MgS₄Se₂Zn₅ [P3m1]
functional: HSE06
theoretical direct band gap: 2.782 eV

Ba₂CdO₆Te [R-3], +2.4% isotropic strain within the (0001) plane
functional: DD-RSH-CAM
theoretical direct band gap: 4.056 eV
experiment: unstrained Ba2CdO6Te (I4/m): band gap = 3.3 eV (powder, diffuse reflectance)

Ba₆HfO₈ [Fm-3m], under 4 GPa pressure
functional: HSE06
theoretical direct band gap: 3.913 eV

Cu₂GeSSe₂ [Cmc2₁], +1.2% isotropic strain within the (010) plane
functional: PBEsol
remark: doubtful: the gap is so narrow that the bands may be crossed or inverted
theoretical direct band gap: 0.053 eV